First-principles data

Calculations on SrIr4Si2 (P42/mnm) with r2SCAN yield a volume of 16.2 Å³ per atom.

Calculations on InZnLa$_{4}$ (C2/m) with r2SCAN yield a volume of 32.1 Å³ per atom.

With r2SCAN+rVV10, we obtain for Bi$_{2}$Tl$_{3}$AsTe$_{6}$ (C2/m) a volume of 33.2 Å³ per atom.

Calculations on BiSn$_{6}$Ba$_{2}$ (P$\bar{3}$m1) with r2SCAN yield a volume of 32.4 Å³ per atom.

With r2SCAN+U, we obtain for K4NiPd3O8 (C2/m) a volume of 13.2 Å³ per atom.

With r2SCAN+rVV10, we obtain for NpLa$_{2}$Tl$_{3}$Se$_{6}$ (C2/m) a volume of 31.1 Å³ per atom.

Calculations on ordered NiSe$_{0.5}$S$_{0.5}$ (Cmm2) with r2SCAN yield a volume of 17.4 Å³ per atom.

Calculations on Mg$_{2}$La (P6/mmm) with r2SCAN yield a volume of 28.4 Å³ per atom. Experimentally, Mg2La (Fd-3m) has a volume of 28.14 Å³/atom (diffraction).

Calculations on Cu$_{2}$SrBaGe$_{2}$ (P$\bar{3}$m1) with r2SCAN yield a volume of 24.6 Å³ per atom.

With r2SCAN, we obtain for Nb5Ga3B (P63/mcm) a volume of 15.6 Å³ per atom.

Calculations on RuTlLiBr$_{6}$ (P312) with r2SCAN+rVV10 yield a volume of 29.5 Å³ per atom.

Calculations on Ba$_{6}$Te$_{3}$SI$_{2}$ (C2/m) with r2SCAN+rVV10 yield a volume of 40.5 Å³ per atom.